DFT results

[EAM (force field)] Co7Zr [#187] (remark: without LO-TO splitting): highest-frequency Γ mode without LO–TO splitting = 328 cm-1
[DFT-PBEsol] Li2MgSiS4 [#121] (remark: without LO-TO splitting): highest-frequency Γ mode without LO–TO splitting = 526 cm-1
[MACE-MPA-0 (machine-learned potential)] Ti3V3MoNi [R-3] (remark: without LO-TO splitting): highest-frequency Γ mode without LO–TO splitting = 223 cm-1
[PET-OMat-S (machine-learned potential)] Ta8Sb [#139] (remark: without LO-TO splitting): highest-frequency Γ mode without LO–TO splitting = 167 cm-1
[DFT-PBEsol] InGa3P3Sb [P3m1] (remark: without LO-TO splitting): highest-frequency Γ mode without LO–TO splitting = 361 cm-1
[optB86b-vdW] SnOs2Zr [#225] (remark: without LO-TO splitting): highest-frequency Γ mode without LO–TO splitting = 200 cm-1
[MACE-MPA-0+D3(BJ) (machine-learned potential)] HfSc2BaO6 [#123] (remark: without LO-TO splitting): highest-frequency Γ mode without LO–TO splitting = 861 cm-1
[DFT-PBEsol] Au3Mg2Ba [#123] (remark: without LO-TO splitting): highest-frequency Γ mode without LO–TO splitting = 248 cm-1
[hybrid DFT (HSE06)] Ti3TaP2 [#107] (remark: without LO-TO splitting): highest-frequency Γ mode without LO–TO splitting = 437 cm-1
[MACE-MPA-0 (machine-learned potential)] NiRu3Ge4 [#6] (remark: without LO-TO splitting): highest-frequency Γ mode without LO–TO splitting = 241 cm-1
[MACE-MPA-0 (machine-learned potential)] Sn2Ge3C [#156] (remark: without LO-TO splitting): highest-frequency Γ mode without LO–TO splitting = 463 cm-1
[MACE-MPA-0 (machine-learned potential)] Pd2Nb5 [#139] (remark: without LO-TO splitting): highest-frequency Γ mode without LO–TO splitting = 208 cm-1
[PET-OMat-S (machine-learned potential)] Cu3Pt2CoMn2 [#38] (remark: without LO-TO splitting): highest-frequency Γ mode without LO–TO splitting = 239 cm-1
[r2SCAN+D3(BJ)] COTe [#160], +2% strain applied along the [11-20] axis (remark: doubtful: the differences between the cells may be largely numerical noise or rounding; without LO-TO splitting): highest-frequency Γ mode without LO–TO splitting = 1975 cm-1
[MACE-MPA-0 (machine-learned potential)] Cs4CdZnPb2 [C2/m] (remark: without LO-TO splitting): highest-frequency Γ mode without LO–TO splitting = 167 cm-1
[PET-OMat-S (machine-learned potential)] ScTiPt [P-62m] (remark: without LO-TO splitting): highest-frequency Γ mode without LO–TO splitting = 293 cm-1
[PET-MAD-S 1.6 (machine-learned potential)] AlNb4C2 [#166] (remark: without LO-TO splitting): highest-frequency Γ mode without LO–TO splitting = 618 cm-1
[PET-OMat-S (machine-learned potential)] Cu2BeGeS4 [#82] (remark: without LO-TO splitting): highest-frequency Γ mode without LO–TO splitting = 504 cm-1
[MACE-MPA-0 (machine-learned potential)] RuLaGeSi [#11] (remark: without LO-TO splitting): highest-frequency Γ mode without LO–TO splitting = 397 cm-1
[DFT-PBEsol] CsFeF6 [R-3] (remark: without LO-TO splitting): highest-frequency Γ mode without LO–TO splitting = 670 cm-1
[SevenNet-0 (machine-learned potential)] Pb2CdSeO6 [Fm-3m] (remark: without LO-TO splitting): highest-frequency Γ mode without LO–TO splitting = 654 cm-1
[DFT (r2SCAN)] ReRbO4 [#88], (100) biaxial strain, ε_∥ = +3%, ε_⊥ = 0 (remark: without LO-TO splitting): highest-frequency Γ mode without LO–TO splitting = 995 cm-1
[DFT-PBEsol] C15 Pd2Ca (remark: without LO-TO splitting): highest-frequency Γ mode without LO–TO splitting = 258 cm-1
[PET-OMat-S (machine-learned potential)] RbSbV2O6 [I-42m] (remark: without LO-TO splitting): highest-frequency Γ mode without LO–TO splitting = 753 cm-1
[optB88-vdW] Pt6Zr2B [#225] (remark: without LO-TO splitting): highest-frequency Γ mode without LO–TO splitting = 467 cm-1
[PET-MAD-S 1.6 (machine-learned potential)] In8Pt6Si [#148] (remark: without LO-TO splitting): highest-frequency Γ mode without LO–TO splitting = 298 cm-1
[HSE03] Ir2MoTiY [#119] (remark: without LO-TO splitting): highest-frequency Γ mode without LO–TO splitting = 296 cm-1
[HISS] HfRhAgSn [F-43m] (remark: without LO-TO splitting): highest-frequency Γ mode without LO–TO splitting = 153 cm-1
[MACE-MPA-0 (machine-learned potential)] Al4Ni2IrPt [#25] (remark: without LO-TO splitting): highest-frequency Γ mode without LO–TO splitting = 330 cm-1
[N12] InZnPSe [#160] (remark: without LO-TO splitting): highest-frequency Γ mode without LO–TO splitting = 332 cm-1
[rVV10] CS2 [P42/mnm], +0.75% biaxial strain in the (001) plane (remark: without LO-TO splitting): highest-frequency Γ mode without LO–TO splitting = 1479 cm-1; vs experimental value: unstrained CS2 (Cmce): highest zone-centre phonon 1530 cm⁻¹ (ATR infrared)
[MACE-MPA-0 (machine-learned potential)] AlAgRuTa [#216] (remark: without LO-TO splitting): highest-frequency Γ mode without LO–TO splitting = 235 cm-1